Compound  Space group  Case  Functional  Remark  Volume [Å³ per atom]  experiment
NaBi$_2$TaO$_6$  No. 146  R3 site ordering, fraction of unlike pairs = 50%  HSE06  -  14.3  -
NbMoSeTe$_3$  No. 187  -  r2SCAN+rVV10  -  25.1  -
Mo$_4$IrPt$_2$Ni  No. 38  -  MACE-MPA-0 (machine-learned potential)  -  14.7  -
Au$_8$Ag$_3$  No. 12  (001) plane strained biaxially by -1.5%  vdW-DF-cx  -  17.0  -
Mn$_2$Ni$_2$PdCu  No. 107  -  r2SCAN  -  12.8  -
TlCuSe  No. 194  -  PET-MAD-S 1.6 (machine-learned potential)  -  23.8  -
Cr4CoNiB4  Pmmm  +2% biaxial strain in the (100) plane  MACE-MPA-0 (machine-learned potential)  -  8.9  -
SrCaGe4O10  P1  -  rigid-ion Morse (force field)  doubtful  12.1  -
C14H8ClNO2  P212121  at 3 GPa  r2SCAN+D3(BJ)  -  8.9  C14H8ClNO2 (P212121) at ambient pressure: volume = 10.99 Å³/atom (294 K, diffraction)
Ni$_2$CoSn  No. 216  -  r2SCAN  doubtful  12.9  -
CuO  No. 64  +0.5% axial strain in the [100] direction  MACE-MPA-0 (machine-learned potential)  doubtful: it relaxed to a cell whose proportions differ from the given one's by over 8%  11.2  unstrained CuO (C2/c): volume = 9.85 Å³/atom (diffraction)
Pd7In  I4/mmm  at 5 GPa  PBEsol  -  14.7  -
Zr$_2$Ir$_3$CuSi$_4$  No. 115  (001) plane strained biaxially by +3%  optPBE-vdW  -  16.3  -
Co$_3$Ni  No. 194  -1.6% axial strain in the [1-100] direction  MACE-MPA-0 (machine-learned potential)  -  10.8  -
Pt6Cu3AlIn2  C2/m  -  r2SCAN  -  14.9  -
Na₂TlFeO₄  P2/m  -  PBEsol  -  12.1  -
In$_2$B$_2$P$_3$Sb  No. 160  -  PBEsol  -  19.8  -
AuSb  No. 11  -  HSE06  -  22.3  -
ScAl2GaN4  Cmmm  -  PBEsol  -  9.4  -
ordered Zr$_{0.5}$Ti$_{0.5}$Ir$_3$  No. 225  +0.8% axial strain in the [001] direction  r2SCAN  -  15.0  -
SrRu$_2$O$_6$  No. 162  -  LAK  -  13.9  -
TiMoSi$_2$C$_4$  No. 156  -  HSE06  -  11.6  -
Sr$_4$CaZn  No. 123  -  HSE06  -  45.6  -
Hf5SnN8  F-43m  -  PBEsol  -  13.1  -